In experiments on Ni3P (I-4), the volume is 10.98 Å³/atom (diffraction). We ran DFT (r2SCAN) on Ni₃P (I4/m) and found that its volume is 10.9 Å^3/atom.